| Formula | Space group | Case | Method | Remark | Result | lab value |
|---|---|---|---|---|---|---|
| Y2Se2S | Cmcm | n-type conduction | r²SCAN with spin–orbit coupling | The undoped crystal's own electrons and holes change the coefficient by 10 μV/K or more up to 10¹⁸ per cm³ at 900 K, and the second set's often at heavier doping and lower temperature too. Those values hang on the gap, and on giving electrons and holes the same relaxation time. r2SCAN usually makes a gap too narrow. HSE06 gives these bands a gap of 1.27 eV | Seebeck coefficient at 600 K (doping 1e+18 per cm³) -516 μV/K; Seebeck coefficient at 600 K (doping 1e+19 per cm³) -320 μV/K; Seebeck coefficient at 600 K (doping 1e+20 per cm³) -142 μV/K | - |
| tin oxide SnO | Pmn2_1 | at T = 600 K | r²SCAN+rVV10 | - | median free path (heat carriers) 52 nm; median speed (heat carriers) 2.1 km/s; median lifetime (heat carriers) 21 ps | - |
| barium beryllium nitride BaBe2N2 | I4/mcm | - | r²SCAN | - | nearest neighbours (Be–N) 1.64 Å; nearest neighbours (Ba–N) 2.98 Å | - |
| Si-I | - | n-type conduction | HSE06 with spin–orbit coupling | - | highest power factor over relaxation time (300 K) 16 ×10¹⁰ W/(m K² s); highest power factor over relaxation time (600 K) 58 ×10¹⁰ W/(m K² s); highest power factor over relaxation time (900 K) 110 ×10¹⁰ W/(m K² s) | - |
| C12H8MnN2O4 | C2/c | - | r²SCAN+rVV10 | - | mean phonon frequency (N) 712 cm-1; mean phonon frequency (H) 1679 cm-1; mean phonon frequency (Mn) 175 cm-1; mean phonon frequency (C) 878 cm-1; mean phonon frequency (O) 487 cm-1 | - |
| Dy2OS2 | P2_1/c | - | r²SCAN | - | volume 19.2 Å³/atom | volume = 19.29 Å³/atom (diffraction) |
| AgMg2InSe4 | Cm | at 300 K | r²SCAN+rVV10 | - | lattice thermal conductivity within one 100 nm grain (a) 0.64 W/(m K); lattice thermal conductivity within one 100 nm grain (b) 1.3 W/(m K); lattice thermal conductivity within one 100 nm grain (c) 0.81 W/(m K) | - |
| calcium aluminum fluoride Ca2AlF7 | Pnma | - | r²SCAN | - | strongest Raman line 574 cm-1; strongest Raman line percent of area 16; strongest Raman line efficiency 3.3 ×10⁻⁹ per cm per sr; total Raman efficiency 21 ×10⁻⁹ per cm per sr; mean electronic permittivity 2.06 | - |